[r²SCAN+rVV10] rhombohedral antimony: volume per atom = 30.7 Å^3/atom; vs experiment: volume 30.14 Å³/atom (diffraction)
[B3LYP] orthorhombic tantalum(V) nitride: volume per atom = 13.0 Å^3/atom; vs experiment: volume 12.82 Å³/atom (diffraction)
[vdW-DF2] orthorhombic NGO (Pnma): volume per atom = 12.7 Å^3/atom; vs experiment: volume 11.44 Å³/atom (diffraction)
[B3LYP] rock-salt SmS (Fm-3m), 4f electrons in the valence: volume per atom = 28.0 Å^3/atom; vs experiment: volume 23.15 Å³/atom (diffraction)
[PET-MAD (a learned potential that was trained on r²SCAN), at its own relaxed structure and not DFT's] orthorhombic rhenium heptoxide (P2_12_12_1): volume per atom = 14.8 Å^3/atom; vs experiment: volume 14.38 Å³/atom (diffraction)
[rev-vdW-DF2] Mn3B4 (Immm): volume per atom = 7.9 Å^3/atom; vs experiment: volume 8.24 Å³/atom (diffraction)
[r²SCANh] cubic disodium tungstate: volume per atom = 13.3 Å^3/atom; vs experiment: volume 13.59 Å³/atom (298 K, diffraction)
[PBE] cubic uranium trisilicide (Pm-3m): volume per atom = 16.3 Å^3/atom; vs experiment: volume 16.36 Å³/atom (diffraction)